compound, symmetry, system, functional, remark, result, experiment
HfZrTi₂O₈, "Pmm2, no. 25", [001]–[010] shear strain: +4.5%, DFT-PBEsol, -, calculated band gap 2.08 eV, -
Cs₂PbSe₃, "Cmcm, no. 63", -, DFT-PBEsol, -, energy of formation -0.71 eV/atom, -
CaCl2-type CaBr₂, "Pnnm, no. 58", -, PBE+D3(BJ), -, volume 31.9 Å³/atom, volume 32.74 Å³/atom (diffraction)
Na₂LaNdO₄, "I4̄m2, no. 119", "+3% strain along [110], no Poisson relaxation", DFT-PBEsol, "doubtful: the cells may be in different spin or electronic states, so their differences needn't come from the stated change", calculated band gap 0.56 eV, -
In₃GaP₂As₂, "P4̄m2, no. 115", -, optB86b-vdW, -, calculated smallest direct gap 0.172 eV, -
Ag2PbGeS4, C2/m, -, PET-OMat-S (machine-learned potential), -, lowest optical phonon at the zone centre (negative if imaginary) -76.61 cm⁻¹, -
ZrSSe, P63mc, on the lattice of MoSSe, LDA+SOC, -, density of states within about 0.2 eV of the Fermi level 0.808 states/eV per atom, -
LiAg₃, "Pm3̄m, no. 221", -, PET-MAD-S 1.6 (machine-learned potential), without LO-TO splitting, top optical phonon 301 cm-1, -
Sn₃Ge₈Si₃, "Cm, no. 8", +0.75% uniaxial deformation along [001], DFT-PBE, -, volume 25.6 Å³/atom, -
ordered Sn₀.₂Si₀.₃Ge₀.₅, "R3m, no. 160", -, RPBE, doubtful: it includes the strain energy of another functional's geometry, energy of formation 0.10 eV/atom, -
Cd2SSe, -, "sheet, on the lattice of Sn2SSe", DFT-HSE06, -, calculated smallest direct gap 1.899 eV, -
AgMo7, Im-3m, -, SevenNet-0 (machine-learned potential), -, volume 16.0 Å³/atom, -
La₂YLuO₆, "P2₁/c, no. 14", biaxially strained by +3% in the (001) plane, DFT-PBE, -, calculated smallest direct gap 4.225 eV, -
AlB₅N₅P, "Cm, no. 8", -, PET-MAD-S 1.6+D3(BJ) (machine-learned potential), -, energy of formation -1.03 eV/atom, -
RhCoPtAl₃, "P4mm, no. 99", -, DFT-PBE, -, net moment 0.13 μB/atom, -
pyrite-type MgO₂, -, -, RPBE, -, volume 10.1 Å³/atom, -
YAg₂ScH₈, "I4̄, no. 82", -, DFT-PBEsol, -, density 5.026 g/cm³; mean distance to the nearest neighbour 1.885 Å; lattice constant a 4.770 Å; lattice constant c 10.39 Å; mean distance from the Sc site to its 4 nearest neighbours 2.010 Å, -
W2Se3S, -, sheet, WC, -, ionization energy 5.40 eV, -
YCoGe5, P4/mmm, -, DFT-PBE, -, density of states within about 0.2 eV of the Fermi level 0.591 states/eV per atom, -
Ti₂Ru₄AgAl₃, "P4mm, no. 99", -, DFT-PBEsol, "doubtful: the k-mesh, or the interpolation on it, may be too coarse", density of states within about 0.2 eV of the Fermi level 0.469 states/eV per atom, -
NbSiC₂, "P6₃mc, no. 186", -, DFT-PBEsol, without LO-TO splitting, top optical phonon 705 cm-1, -
Mg₂GeO₂Te₂, "Cm, no. 8", -, MACE-MPA-0 (machine-learned potential), without LO-TO splitting, top optical phonon 636 cm-1, -
InGa₃Al₂As₆, "P3m1, no. 156", "+1% biaxial strain in (112̄0), no Poisson relaxation", GFN1-xTB (tight binding), -, "energy relative to the unstrained cell 1.969 meV/atom; mean in-plane stress, positive in tension 1.352 GPa", -
ordered Mg₀.₅Hg₀.₅Se, "Pm, no. 6", -, DFT-PBEsol, -, shortest distance from Mg to its first shell of neighbours 2.569 Å; longest distance from Mg to its first shell of neighbours 2.578 Å, -